{"compound": "Ga3AsSb2", "space_group": "Cm, No. 8", "system": "neutral Sb on the As site (Sb_As), vs. pure elements, 30 atoms/cell", "method": "DFT-PBE", "remark": "doubtful", "E_f [eV]": 0.37}
{"compound": "antifluorite Be2B(111) slab", "system": "10.6 Å slab", "method": "PBEsol+D3(BJ)", "work function [eV]": 4.61}
{"compound": "In3AlN4", "space_group": "P3m1, No. 156", "system": "C at the N position (C_N) (site 3 of 4), C doping level: 6.25%", "method": "PBE+D3", "theoretical energy separation between the highest filled and lowest empty states [eV]": 0.000}
{"compound": "NiCuAl", "space_group": "P3m1", "system": "neutral N interstitial, 27-atom cell, from the pure elements", "method": "DFT-PBEsol", "E_f [eV]": 0.56}
{"compound": "Cd2SeTe(11-20) slab", "space_group": "R3m, No. 160", "system": "4.5 Å slab", "method": "HSE06@PBE", "valence band maximum below the vacuum level [eV]": 6.00}
{"compound": "cubic CsPbI3", "method": "PBE+D3(BJ)", "hole effective mass mh* harmonically averaged over directions [m_e]": 0.141}
{"compound": "MnFe", "space_group": "Pm-3m", "system": "(110) surface, 3.9 Å film", "method": "DFT (LDA)", "remark": "doubtful", "work function [eV]": 3.95}
{"compound": "SrNi2As2", "space_group": "I4/mmm", "method": "DFT-PBEsol", "enthalpy of formation [eV per atom]": -0.69}
{"compound": "CaIn2(11-20) slab", "space_group": "P6_3/mmc, No. 194", "system": "7.3 Å slab", "method": "DFT-PBEsol", "remark": "doubtful", "electronic density of states near the Fermi level (within about 0.2 eV) [states/eV per atom]": 0.602}
{"compound": "ZrSnS4", "space_group": "P2/m", "system": "sheet, 2 layers", "method": "r2SCAN+D3(BJ)", "average nearest-neighbor distance ⟨dNN⟩ [angstrom]": 2.554, "thickness excluding van der Waals radii [angstrom]": 8.847, "average layer-to-layer distance [angstrom]": 5.929}
{"compound": "Sb2Se3", "space_group": "Pnma, No. 62", "system": "sheet, layer count 1", "method": "rSCAN", "remark": "doubtful", "average electron effective mass [m_e]": 0.16}
{"compound": "SnSiO4(110) slab", "space_group": "C222_1, No. 20", "system": "15.3 Å slab", "method": "PBE0@PBE", "theoretical Eg [eV]": 5.10}
{"compound": "MnO", "space_group": "R-3m, No. 166", "system": "+4.5% biaxial strain in the (0001) plane", "method": "DFT-PBE", "theoretical largest eigenvalue gap in the neighborhood of the Fermi level [eV]": 0.688, "theoretical energy separation between the highest filled and lowest empty states [eV]": 0.688, "measured": "unstrained MnO (Fm-3m): band gap 3.6 eV"}
{"compound": "Hf5Te4", "space_group": "I4/m", "system": "(001) surface, 7.6 Å film", "method": "PET-OMAD-S (machine-learned potential)", "surface formation energy [J/m^2]": 1.25}
{"compound": "YTh3P8", "space_group": "Pm", "system": "As substituting for P (site 7 of 8), 1 in 16", "method": "DFT-PBEsol", "electronic density of states near the Fermi level (within about 0.4 eV) [states/eV per atom]": 0.388}
{"compound": "BiPO5", "space_group": "Cc, No. 9", "system": "Ge at the Bi position (Ge_Bi), 1 in every 6 substituted", "method": "DFT-PBEsol", "remark": "doubtful: it includes the strain energy of another functional's geometry", "substitution energy [eV]": 1.49}